DFT results

In experiments on unstrained FeCO3 (R-3c), the volume is 9.76 Å³/atom (diffraction). According to DFT-PBEsol, siderite (FeCO3) [R-3c] (-2% biaxial strain in the (11-20) plane) has an atomic volume of 9 Å³ per atom.